According to PBE, In3As2Sb in Imm2, no. 44 (remark: doubtful) has a Debye temperature (elastic) of 216.0 K.
According to revPBE, HfZrO4 in P-4m2, no. 115 has a calculated smallest direct gap of 4.328 eV.
At the PBE level, BaSrHfTiO6 in Cm (+2% uniaxial strain along [001]) (remark: doubtful: the reference from which the result counts may be unsound) shows an energy relative to the unstrained structure of 3.429 meV per atom.
According to PBE, AlSb in Pmmn, no. 59 has a cell volume per atom of 23.8 A^3/atom. As measured, AlSb (F-43m) has a volume of 28.86 Å³/atom (diffraction).
At the PBE+rVV10L level, Ni3ZnO4 in Pm-3n, no. 223 shows an electronic density of states near the Fermi level (within about 0.4 eV) of 0.357 states/eV per atom.
According to PBEsol, MnFeCo6 in P4/mmm (-1.6% biaxial strain in the (110) plane) (remark: doubtful) has a cell volume per atom of 10.2 A^3/atom.
At the PBE level, InGaN2 in P3m1 (+1.5% biaxial strain in the (10-10) plane, other dimensions held) shows a softest optical mode frequency at q = 0 (negative if unstable) of 105.8 1/cm.
According to mBJ+SOC, AlB2N2P in P3m1, no. 156 has a calculated VBM–CBM gap of 1.10 eV.